Simulation summary

GGA-PBE gives substitutional Ba on the La site in lanthanum gallium aluminum oxide La₂GaAlO₆ (space group R-3) (substituted fraction x = 1/6) a lattice constant a of 5.530 Å, a lattice constant c of 13.41 Å, a mean distance from the doped site to its 3 nearest neighbours of 2.663 Å and a change in volume per atom of 1.512 %.
rev-vdW-DF2 gives SnBiSbTe4 (space group R3m) a lattice constant a of 4.412 Å, a lattice constant c of 41.80 Å, a density of 6.786 g/cm³, a mean distance to the nearest neighbour of 3.105 Å and a mean spacing of the layers of 13.94 Å.
GGA-PBEsol gives ordered Hf₀.₅Ti₀.₅O₂ (space group Pc) a lattice constant a of 4.933 Å, a lattice constant b of 4.946 Å and a lattice constant c of 5.313 Å.
GGA-PBE gives substitutional Nb on the Ta site (site 1 of 2) in hafnium tantalum zirconium silicide HfTa₂ZrSi₄ (space group Pmm2) (doped with 12.5% Nb, biaxially strained by +2% in the (001) plane ({10-10} in parent hexagonal indices)) a lattice constant a of 3.107 Å, a lattice constant b of 8.723 Å, a lattice constant c of 5.115 Å, a mean distance from the doped site to its 12 nearest neighbours of 2.883 Å and a change in volume per atom of -0.053 %.
r²SCAN predicts that substitutional Hf on the La site in lanthanum boride LaB₆ (space group Pm-3m) (substituted fraction x = 1/4) has a lattice constant a of 4.135 Å and a change in volume per atom of -1.269 %.
In experiments on YAgSb2 (P4/nmm), a = 4.276, c = 10.48 Å (polycrystal, quoted from Sologub et al.). GGA-PBEsol gives YAgSb2 (space group P4/nmm) a lattice constant a of 4.292 Å, a lattice constant c of 10.19 Å, a density of 7.794 g/cm³, a mean distance to the nearest neighbour of 2.968 Å and a shortest distance between two atoms of 2.850 Å.
GGA-PBE predicts that MgZnSSe (space group P3m1) has a lattice constant a of 4.033 Å and a lattice constant c of 19.92 Å.
GGA-PBEsol predicts that ordered AlP₀.₅As₀.₅ (space group P-4m2) has a lattice constant a of 3.942 Å and a lattice constant c of 5.572 Å.